How well do first-principles methods describe C3H8MnN2O6 (Pna21)?

Volume. Experiment gives 10.25 Å³/atom (200 K, diffraction), 10.21 Å³/atom (110 K, diffraction) and 10.32 Å³/atom (290 K, diffraction). Calculations give 9.94 Å³/atom with r2SCAN+U+rVV10.